tetragonal scheelite NaO4I, (001) plane strained biaxially by +3%, remaining dimensions unchanged | GGA-PBE | total (electronic + ionic) dielectric constant: 12 [observed: unstrained NaO4I (scheelite structure, I41/a): static permittivity = 6.3 (polycrystal, 298 K)]
B2 RbCl, (111) plane strained biaxially by +3%, remaining dimensions unchanged | GGA-PBE | total (electronic + ionic) dielectric constant: 13 [observed: unstrained RbCl (Fm-3m): static permittivity = 5 (at 2 MHz)]
anatase TiO2 [No. 141], biaxially strained by +2.4% in the (001) plane | GGA-PBE (remark: doubtful) | total (electronic + ionic) dielectric constant: 234 [observed: unstrained TiO2 (anatase, I41/amd): static permittivity = 30]
BiOBr [No. 62], biaxially strained by +2.25% in the (001) plane | r²SCAN | total (electronic + ionic) dielectric constant: 31
Al4AsP3 [P-43m], on the lattice of Ga4AsP3 | GGA-PBE | total (electronic + ionic) dielectric constant: 11
ScInN2 [C2/m] | GGA-PBEsol | total (electronic + ionic) dielectric constant: 47
antifluorite Na2Se, biaxially strained by +1% in the (110) plane | GGA-PBEsol | total (electronic + ionic) dielectric constant: 7
cubic perovskite ZnKF3, under uniaxial strain of +2% in the [001] direction, other dimensions fixed | GGA-PBEsol | total (electronic + ionic) dielectric constant: 10 [observed: unstrained ZnKF3 (Pm-3m): static permittivity = 8.6 (single crystal, infrared reflectivity at room temperature)]
AlGa4InP6 [No. 146], (0001) plane strained biaxially by +2%, remaining dimensions unchanged | GGA-PBEsol (remark: doubtful) | total (electronic + ionic) dielectric constant: 13
pseudocubic In2CdSe4, [110], [001] shear strain component = +2.25% | GGA-PBEsol (remark: doubtful) | total (electronic + ionic) dielectric constant: 12
2H-SiC [No. 186], uniaxial [1-100] strain of +1.2% | GGA-PBEsol | total (electronic + ionic) dielectric constant: 11 [observed: unstrained SiC (3C and 6H): static permittivity = 9.7]
Ba2F2ClI [P4mm], +1% uniaxial strain along [110], other dimensions held | GGA-PBEsol | total (electronic + ionic) dielectric constant: 9